{"formula": "ordered CuCl0.5I0.5", "sg": "P3m1, #156", "xc": "DFT (PBEsol)", "lowest zone-center optical phonon frequency (negative if imaginary) [1/cm]": 27.74}
{"formula": "PbZnSeTe", "sg": "Fmmm, #69", "xc": "DFT (PBE)", "calculated energy band gap [eV]": 0.00}
{"formula": "RuCoNi2Si8", "sg": "P2/m, #10", "xc": "PET-OMat-S (machine-learned potential)", "G_VRH [GPa]": 39.87, "isotropic Young's modulus in the Voigt–Reuss–Hill (VRH) scheme [GPa]": 110.4, "polycrystalline Poisson's ratio ν (Hill average)": 0.385, "polycrystalline longitudinal elastic wave velocity vl [km s⁻¹]": 6.478, "polycrystalline transverse sound velocity [km s⁻¹]": 2.803, "Debye temperature (elastic) [K]": 394.1}
{"formula": "h-boron nitride", "case": "ε_[1-100] = -2.4%, uniaxial", "xc": "SCAN", "remark": "doubtful", "hole conductivity effective mass (directional harmonic mean) [mₑ]": 1.226}
{"formula": "L12 Fe3Pt", "sg": "Pm-3m, #221", "case": "at p = 6 GPa", "xc": "MEAM (force field)", "lowest zone-center optical phonon frequency (negative if imaginary) [1/cm]": 152.4}
{"formula": "aluminum arsenate", "sg": "I-4, #82", "case": "+0.8% (001) biaxial strain", "xc": "DFT (PBEsol)", "lattice parameter along the a axis [angstrom]": 5.163, "c [angstrom]": 7.522, "ρ [g/cm³]": 2.748, "average nearest-neighbor distance [angstrom]": 1.706, "shortest center-to-vertex distance in the O coordination polyhedron [angstrom]": 1.696, "first-shell O bond distance (max.) [angstrom]": 1.757, "observed": "unstrained AlAsO4 (trigonal, P3121): density 3.25 g/cm³ (298 K)"}
{"formula": "Si3As3N", "sg": "P63/m, #176", "case": "+1.5% (0001) biaxial strain", "xc": "PET-OMat-S+D3(BJ) (machine-learned potential)", "total energy per atom referenced to zero strain [meV per atom]": 2.357, "average in-plane normal stress (+ tensile, − compressive) [GPa]": 1.362}
{"formula": "TaW3Mo2", "sg": "Amm2, #38", "case": "[100]–[001] shear strain: +4.5%", "xc": "EAM (force field)", "total energy per atom referenced to zero strain [meV per atom]": 13.19, "tangential stress [GPa]": 5.858}
{"formula": "LuAgV4O12", "sg": "P-1", "xc": "DFT (PBE)", "calculated minimum direct band gap [eV]": 1.483}
{"formula": "ZrAg", "sg": "P4/mmm, #123", "xc": "DFT (PBEsol)", "bulk modulus [GPa]": 115}
{"formula": "In3Ga2AlN6", "sg": "Cm, #8", "case": "[001]–[010] shear strain: +1.2%", "xc": "DFT (PBE)", "total energy per atom referenced to zero strain [meV per atom]": 0.416, "tangential stress [GPa]": 0.819}
{"formula": "WSSe", "sg": "P-3m1, #164", "case": "[1-100]–[11-20] shear strain: +1.5%", "xc": "PBE+D3(BJ)", "remark": "without LO-TO splitting", "highest-frequency Γ mode without LO–TO splitting [1/cm]": 421, "observed": "WSSe (P3m1): highest zone-centre phonon 422 cm⁻¹ (film, 1 layer, 10 K, Raman)"}
{"formula": "As2Te2ClI", "sg": "P3m1, #156", "xc": "PBE+D3(BJ)", "stiffness matrix element C33 [GPa]": 35.58, "stiffness matrix element C44 [GPa]": 13.94, "polycrystalline Poisson's ratio ν (Hill average)": 0.243}
{"formula": "TiSnS4", "sg": "P-3m1, #164", "case": "+0.8% (0001) biaxial strain", "xc": "DFT-LDA", "lowest zone-center optical phonon frequency (negative if imaginary) [1/cm]": 36.03}
{"formula": "TiF2Cl2", "sg": "Cmmm, #65", "case": "+1% (010) biaxial strain", "xc": "r2SCAN+D3(BJ)", "total energy per atom referenced to zero strain [meV per atom]": 1.940, "average in-plane normal stress (+ tensile, − compressive) [GPa]": 1.643}
{"formula": "theta-Al2O3", "sg": "C2/m", "xc": "MACE-MPA-0 (machine-learned potential)", "V/N [Å3/atom]": 9.7, "observed": "volume 9.37 Å³/atom (diffraction)"}
{"formula": "TaNiAl2", "sg": "I-4m2, #119", "xc": "DFT (PBEsol)", "DOS near EF (about ±0.2 eV) [states/eV per atom]": 0.786, "average Fermi velocity [10⁵ m/s]": 3.208}
{"formula": "MgScPtSi", "sg": "P63mc, #186", "xc": "DFT (PBEsol)", "DOS near EF (about ±0.2 eV) [states/eV per atom]": 0.294}
{"formula": "RuCo2Pt2Si10", "sg": "I4mm", "case": "at 12 GPa", "xc": "DFT (PBEsol)", "DOS near EF (about ±0.4 eV) [states/eV per atom]": 0.273}
{"formula": "GaAl2B2N5", "sg": "R3m", "xc": "DFT (PBE)", "polycrystalline transverse sound velocity [km s⁻¹]": 5.082, "Debye temperature (elastic) [K]": 812.7}
{"formula": "HfSeS", "sg": "P-3m1, #164", "xc": "PBE0@PBE", "calculated minimum direct band gap [eV]": 2.555}
{"formula": "zinc-blende silicon carbide", "xc": "r2SCAN meta-GGA", "V/N [Å3/atom]": 10.4, "observed": "volume 10.35 Å³/atom (diffraction)"}
{"formula": "CoNiCu2", "sg": "P4mm, #99", "xc": "EAM (force field)", "stiffness matrix element C44 [GPa]": 92.90, "polycrystalline Poisson's ratio ν (Hill average)": 0.298, "polycrystalline longitudinal elastic wave velocity vl [km s⁻¹]": 5.004, "polycrystalline transverse sound velocity [km s⁻¹]": 2.685, "Debye temperature (elastic) [K]": 396.1}
{"formula": "Pb2LaNbO6", "sg": "C2/m, #12", "case": "-0.5% (010) biaxial strain", "xc": "DFT (PBE)", "calculated minimum direct band gap [eV]": 2.040}
{"formula": "Sc4InAlN6", "sg": "C2/m, #12", "xc": "r2SCAN meta-GGA", "remark": "without LO-TO splitting", "highest-frequency Γ mode without LO–TO splitting [1/cm]": 695}
{"formula": "NbVO5", "sg": "Cm", "case": "-3.6% biaxial strain in the (001) plane, other dimensions held", "xc": "DFT (PBEsol)", "total energy per atom referenced to zero strain [meV per atom]": 46.35, "average in-plane normal stress (+ tensile, − compressive) [GPa]": -16.19}
{"formula": "WTaSTe3", "case": "2D slab", "xc": "DFT (PBEsol)", "remark": "doubtful", "vacuum work function [eV]": 4.79}
{"formula": "Mg2Co3Pd3C2", "sg": "P-4m2, #115", "xc": "DFT (PBEsol)", "ρ [g/cm³]": 7.793, "average nearest-neighbor distance [angstrom]": 2.097, "lattice parameter along the a axis [angstrom]": 3.924, "c [angstrom]": 7.871, "mean distance between the palladium site and the 2 closest atoms [angstrom]": 1.997}
{"formula": "cooperite (platinum(II) sulfide)", "xc": "GW (G0W0@PBE)", "calculated minimum direct band gap [eV]": 1.162, "observed": "optical gap 0.8 eV (298 K)"}
{"formula": "ordered W0.5Mo0.5S2", "case": "2D slab, in-plane εxx = εyy = +1.5%", "xc": "rev-vdW-DF2", "conduction band minimum below the vacuum level [eV]": 4.47}
{"formula": "InGaAlP3", "sg": "P3m1", "case": "on the lattice of InGaAlAs3", "xc": "r2SCAN meta-GGA", "calculated energy band gap [eV]": 1.04}
{"formula": "K3NbO8", "sg": "I-42m", "xc": "DFT (PBE)", "me* [mₑ]": 2.48}